We ran r²SCAN on CdHg5S6 in P31m (remark: doubtful: the gap is so narrow that the bands may be crossed or inverted) and found that its computed energy gap is 0.14 eV.

We ran r²SCAN on In2AlP3 in Imm2 and found that its computed energy gap is 1.80 eV.

In the lab, ZnSnO3 (R-3) shows a band gap of 3.7 eV (powder, optical absorption). When ilmenite-type ZnSnO3 in R-3 is calculated with PBE0@PBE, the computed energy gap is 3.80 eV.

Experimentally, bulk BiSb3Te6 (alloy, R-3m) has a band gap of 0.17 eV (FTIR absorption edge). When a 2D sheet of BiSb3Te6 in Pm (2 layers) is calculated with LDA, the computed energy gap is 0.37 eV.